Within HSE, Hg$_4$ZnAs$_2$Cl$_4$ (I-4) is found to have a calculated band gap of 2.79 eV. BaAs2O6 (P-31m) was studied in HSE, where its volume equals 13.4 Å³ per atom. Within r²SCAN, Sc$_4$SiB$_4$S (P-6m2) is found to have a net moment of 0.00 μB per atom. Be$_2$Si$_2$C$_3$ (I-4m2) was studied in r2SCAN+rVV10, where its density equals 2.99 g/cm³, its energy above competing phases equals 172 meV/atom and its cohesive energy equals 5.93 eV/atom. Within r²SCAN, Mg3Sb2 (Ia-3) is found to have a shear modulus of 22 GPa and a Young's modulus of 55 GPa. Experimentally, Mg3Sb2 (P-3m1) has a shear modulus of 15.7 GPa (resonant ultrasound spectroscopy) and a Young's modulus of 41 GPa (approximate value). YTcRu (Imma) was studied in r²SCAN, where its energy of formation equals -0.25 eV per atom. Al$_2$Ge$_2$S$_7$ (Pmn2$_1$) was studied in HSE, where its calculated least direct gap equals 3.56 eV. AlVO$_4$ (Cmcm) was studied in HSE, where its calculated least direct gap equals 4.74 eV.